Calculated properties

The (112̄0) facet of trigonal MnVBi₂ intermetallic (P3̄m1, trigonal) (film thickness 4.2 Å) was studied in PBE, where its WF equals 4.6 eV.

Within PBEsol, tetragonal Co₂NiRhAg₄Cu₈ (P4mm, tetragonal) is found to have a total magnetic moment per atom of 0.2 μB/atom.

Within PBE, a neutral Ge vacancy defect (Vac_{Ge}) in rhombohedral Co₃NiGeSi₃ (R3, rhombohedral) (pure-element reservoirs, 32-atom supercell) (remark: doubtful: it includes the strain energy of another functional's geometry) is found to have an E_f of 0.4 eV.

The (010) facet of orthorhombic In₃PAsSb (Imm2, orthorhombic) (film thickness 4.4 Å) was studied in HSE06, where its calculated Eg equals 1.7 eV.

Within SevenNet-l3i5 (machine-learned potential), tetragonal magnesium gallium nitride (MgGaN) (P4/nmm, tetragonal) is found to have a ΔHf of -0.4 eV/atom.

Within r2SCAN+D3(BJ)-ATM, rhombohedral TiGePTe₂ (R3m, rhombohedral) is found to have a V/N of 24 Å3/atom.

Within PBE, the (001) facet of titanium nitride (TiN) (film thickness 12.7 Å) is found to have a surface energy per unit area of 1.2 J m-2.

Within PBE+D4, Sb incorporated on the Te sublattice (Sb_{Te}) in trigonal In₂Ga₂Se₃Te (P3m1, trigonal) (sublattice concentration 1/4) (remark: doubtful: it includes the strain energy of another functional's geometry) is found to have a substitution energy E_sub of 1.0 eV.

Within PET-OMAD-S (machine-learned potential), orthorhombic Cd₄ZnS₂Se₃ (Imm2, orthorhombic) is found to have a compression modulus of 56 GPa.

Measurements on ZnO (wurtzite, P63mc) find an electron affinity of 4.35 eV. Within PBE0@PBE, the (110) facet of B3 ZnO (film thickness 4.9 Å) is found to have an electron affinity of 3.9 eV.

hexagonal Hf₃Zr intermetallic (P6̄m2, hexagonal) was studied in PBE, where its density of states within about 0.2 eV of the Fermi energy equals 0.838 states/eV per atom, its average Fermi velocity equals 3.367 10⁵ m/s, its Voigt–Reuss–Hill shear modulus equals 52.10 GPa, its Young's modulus (Voigt–Reuss–Hill average) equals 134.2 GPa, its elastic modulus C11 equals 175.8 GPa and its elastic modulus C12 equals 68.83 GPa.

Within PBE, the (11-20) surface of MgHgZnS3 (P3m1) (7.9 Å film) is found to have an E_vac − E_VBM of 6.0 eV.

Within r2SCAN+rVV10, a nanosheet of monoclinic hafnium zirconium sulfide (HfZrS₄) (P2₁/m, monoclinic) (2-layer) (remark: doubtful) is found to have an effective mass of electrons of 0.50 m0.

Experimentally, TlBiS2 (R-3m) has a volume of 26.59 Å³/atom (295 K, diffraction). rhombohedral thallium bismuth sulfide (TlBiS₂) (R3̄m, rhombohedral) was studied in PET-OMAD-S (machine-learned potential), where its V/N equals 26 Å3/atom.

Within PBEsol, the (110) facet of zircon-type YVO₄ (film thickness 7.5 Å) is found to have a mean distance to the closest neighbouring atom of 1.803 Å, a film thickness measured between the outermost atomic centers of 6.957 Å and a shortest nearest-neighbor distance of 1.700 Å.

orthorhombic Sn₂SiGeO₈ (Immm, orthorhombic) was studied in LDA, where its compression modulus equals 232 GPa.